## Cu3SbS4 (space group P-43m), (110) in-plane biaxial strain of -3%
SevenNet-l3i5 (machine-learned potential) results
volume: 20.5 Å³/atom
experiment: unstrained Cu3SbS4 (I-42m): volume = 19.49 Å³/atom (diffraction)

## Ti2Pt2SiGe (space group P2_1/m), under 8 GPa pressure
HSE06 results
volume: 14.5 Å³/atom

## Ca6HfS8 (space group Fm-3m), -1.5% strain applied along the [111] axis
HSE06 results
volume: 23.9 Å³/atom

## Hf2Zr4RuSn2 (space group Amm2)
HISS results
volume: 21.5 Å³/atom

## CS2 (space group Pa-3)
PET-OMat-S+D3(BJ) (machine-learned potential) results
volume: 26.6 Å³/atom

## Li2Cd2PSb (space group R3m)
r2SCAN results
volume: 21.8 Å³/atom

## CuAlTe2 (space group Ama2)
MACE-MPA-0 (machine-learned potential) results
volume: 28.2 Å³/atom

## Ti5CrMn6 (space group Immm)
MACE-MPA-0 (machine-learned potential) results
volume: 12.9 Å³/atom

## SnPt3S8 (space group C2/m)
r²SCAN+D3(BJ) results
volume: 19.9 Å³/atom

## LaYRe2CSi2 (space group Cm)
r2SCAN results
volume: 18.2 Å³/atom

## La2SiO5 (space group C2/c), (001) in-plane biaxial strain of +1.5%
r2SCAN results
volume: 16.6 Å³/atom

## YFeGa (space group P4/nmm), (110) in-plane biaxial strain of -2%
PBEsol results
volume: 17.7 Å³/atom

## MgInAlTe4 (space group I-4)
PET-OMAD-S (machine-learned potential) results
volume: 32.7 Å³/atom

## Li2InAlSSe3 (space group P1)
PET-OMAD-S (machine-learned potential) results
volume: 23.4 Å³/atom

## Ru6CoNi (space group Pm-3)
PBEsol results
volume: 12.9 Å³/atom

## LiMnAsO (space group Pmma)
MACE-MPA-0 (machine-learned potential) results
volume: 16.3 Å³/atom

## AuAgSn4 (space group Fd-3m)
r2SCAN results
volume: 25.4 Å³/atom

## NbZn2Al (space group P4/mmm)
PET-MAD-S 1.6 (machine-learned potential) results
volume: 15.0 Å³/atom

## InGaAs2 (space group Pmm2)
r2SCAN results
volume: 21.1 Å³/atom

## Hf3Sn (space group Pm-3m)
HSE06 results
volume: 21.4 Å³/atom

## C3BrN (space group P2_1/m), under 2 GPa pressure
r²SCAN+D3(BJ) results
volume: 16.1 Å³/atom

## YGa2Sb (space group P4/mmm)
TM results
volume: 20.9 Å³/atom

## C3H6NSb (space group C2/c), under 4 GPa pressure
r²SCAN+D3(BJ) results
volume: 9.6 Å³/atom
experiment: C3H6NSb (C2/c) at ambient pressure: volume = 12.48 Å³/atom (173 K, diffraction)

## Zn3CdHgSeTe4 (space group Pm), -1.5% strain applied along the [010] axis
SevenNet-l3i5 (machine-learned potential) results
volume: 30.9 Å³/atom